Calculated properties

formula  symmetry  system  method  remark  electron affinity (EA) [eV]  expt.
Ag3PS4  Pmn21  (100) surface, 7.5 Å film  r²SCAN  -  3.5  -
rhombohedral MgScAlO4  No. 160  (11-20) surface, 6.5 Å film  GGA-PBE  -  2.0  -
rhombohedral CdCl2  No. 166  ultrathin sheet, 5 layers  PBE+D3  -  4.3  -
thortveitite-type In2Si2O7  -  (1 1 0) surface, 15.6 Å film  HSE06@PBE  -  4.5  -
monoclinic HfO2  -  (0 1 0) surface, 7.7 Å film  optB88-vdW  -  1.7  HfO2 (phase not stated): electron affinity = 2.5 eV
BiSbTe3  C2/m  sheet, 1 layer  r2SCAN+D3(BJ)  -  4.2  -
monoclinic SrBi2O4  No. 12  ultrathin sheet, 2 layers  PBE+D3(BJ)  -  2.1  -
wurtzite ZnO  No. 186  (10-10) surface, 8.4 Å film  PW91  -  4.9  electron affinity = 4.6 eV ((10-10) face)
monoclinic InGa3Se4  No. 11  ultrathin sheet, 3 layers  PBEsol+D3(BJ)  doubtful  4.1  -
rhombohedral GaAl3As3Bi  No. 160  (11-20) surface, 10.3 Å film  r²SCAN  -  4.2  -
sphalerite-type CdTe  -  (1 1 0) surface, 11.5 Å film  HSE06@PBE  -  3.6  CdTe (zinc blende, F-43m): electron affinity = 4.28 eV (300 K)
orthorhombic HfGeO4  No. 65  (1 0 0) surface, 13.1 Å film  HSE06@PBE  -  6.5  -
BN  P-6m2  sheet, 2 layers  HSE  doubtful  1.0  BN (cubic, F-43m): electron affinity = -0.3 eV
monoclinic HfTiN2Cl2  No. 11  ultrathin sheet, 1 layer  PBE+D3(BJ)  -  5.2  -
orthorhombic HInO2  No. 31  (1 0 0) surface, 8.2 Å film  GGA-PBEsol  -  4.7  -
Al2CO  P-6m2  (11-20) surface, 3.5 Å film  r2SCAN+rVV10  -  3.2  -
Sc2O3  P-3m1  (0001) surface, 11.1 Å film  GGA-PBEsol  -  3.2  -
SnGeS4  -  neutral vacancy on the Ge sublattice (V_Ge) in a sheet, 24-atom cell  GGA-PBE  -  5.5  -
Zn2SeTe  R3m  (11-20) surface, 8.4 Å film  GGA-PBE  -  3.8  -
Ge3H  -  sheet, with Cl for the outermost H  PBE+D3(BJ)  -  5.6  -
2H-AlN  -  (10-10) surface, 16.2 Å film  HSE06@PBE  -  2.5  AlN (P63mc): electron affinity = 1.9 eV
tetragonal BaSnF4  No. 129  ultrathin sheet, 1 layer  r2SCAN+D3(BJ)  -  1.3  -
Ge2Sb4SeSTe6  -  ultrathin sheet  LDA  doubtful  4.4  -
AgBiCl4  -  ultrathin sheet  GGA-PBE  -  4.5  -